Computed values

GW (G0W0 from PBE) run on CaCdZnS3 [P3m1], +2% biaxial strain in the (0001) plane finished: calculated smallest direct gap = 2.417 eV
HSE run on rhombohedral GaScO3 [R-3c] finished: calculated smallest direct gap = 4.969 eV
HSE06@PBE run on Zn2SnHfO6 [R3] finished: calculated smallest direct gap = 4.563 eV
GLLB-SC run on monoclinic InBAl2As4 [Pm], -1.6% uniaxial strain along [100] finished: calculated smallest direct gap = 1.024 eV
PBE0@PBE run on Sn3Ge3N8 [Pm], -3% biaxial strain in the (001) plane finished: calculated smallest direct gap = 2.757 eV
HSE03 run on tetragonal InAlN2 [P4/mmm] finished: calculated smallest direct gap = 3.367 eV; vs lab value: Al0.5In0.5N (alloy, wurtzite, P63mc): optical gap 2.56 eV (film, sputtered on sapphire, degenerate n-type 10^20-10^21 cm-3, Burstein-Moss shifted)
PBEsol+D3 run on monoclinic Mg5ZnO6 [C2/m], -2% biaxial strain in the (001) plane finished: calculated smallest direct gap = 4.117 eV
HSE06@PBE run on SnSe2, sheet, +1.2% biaxial strain in its plane finished: calculated smallest direct gap = 1.737 eV
HSE06@PBE run on BiAlO3 [P63/mmc], on the lattice of LuAlO3 finished: calculated smallest direct gap = 2.741 eV
HSE run on cubic Sc2Cd3Sb4 [P-43m], at 1 GPa finished: calculated smallest direct gap = 1.520 eV
GW (G0W0 from LDA) run on h-BN [P63/mmc], at 1.5 GPa finished: calculated smallest direct gap = 4.720 eV; vs lab value: BN (hexagonal (layered), P63/mmc): smallest direct gap 6.42 eV (film, 300 K, photocurrent excitation spectroscopy)
HSE run on monoclinic NaLiLa2Sn4O12 [Pm] finished: calculated smallest direct gap = 3.853 eV
GGA-PBE run on monoclinic InGa2Al2P5 [Cm], on the lattice of InGa2Al2As5 finished: calculated smallest direct gap = 0.897 eV
PBEsol+D3 run on rhombohedral Bi2Se3 [R-3m] (remark: doubtful: the gap is so narrow that the bands may be crossed or inverted) finished: calculated smallest direct gap = 0.078 eV; vs lab value: band gap 0.2 eV (trigonal layered, optical measurement)
PBE0 run on trigonal SnSi3C4 [P3m1], +3% biaxial strain in the (0001) plane, other dimensions held finished: calculated smallest direct gap = 4.383 eV
HSE06@PBE run on Ga3AlP2As2 [Amm2], +2.4% uniaxial strain along [010], other dimensions held finished: calculated smallest direct gap = 1.549 eV
WC run on orthorhombic Mg3SSe2 [Imm2] finished: calculated smallest direct gap = 2.511 eV
GGA-PBEsol run on monoclinic MgSiO3 [C2/m], -1% biaxial strain in the (001) plane finished: calculated smallest direct gap = 4.755 eV; vs lab value: unstrained MgSiO3 (enstatite, Pbca): band gap 8.8 eV (300 K, normal-incidence specular reflectance)
GW (G0W0 from PBE) run on trigonal WSSe [P-3m1], +3% shear strain between [1-100] and [11-20] finished: calculated smallest direct gap = 2.168 eV; vs lab value: WSSe (alloy, P63/mmc): optical gap 1.77 eV (1 layer, micro-photoluminescence peak)
HSE06@PBE run on trigonal YLuAl2O6 [P-3m1], +2% biaxial strain in the (0001) plane finished: calculated smallest direct gap = 5.588 eV
r²SCAN run on orthorhombic Mg3ZnO4 [Cmmm] finished: calculated smallest direct gap = 4.235 eV
PBEsol+D3 run on zinc-blende ZnSe [F-43m], +1% biaxial strain in the (111) plane finished: calculated smallest direct gap = 0.947 eV; vs lab value: unstrained ZnSe (cubic, F-43m): band gap 2.8 eV
HSE06@PBE run on monoclinic SnGeSe2 [P2_1/m] finished: calculated smallest direct gap = 1.246 eV
PBE+D3(BJ) run on trigonal Mo2Se3Te [P3m1], -0.5% uniaxial strain along [11-20] finished: calculated smallest direct gap = 1.140 eV; vs lab value: Mo2Se3Te (alloy, P63/mmc): optical gap 1.42 eV (1 layer, photoluminescence peak)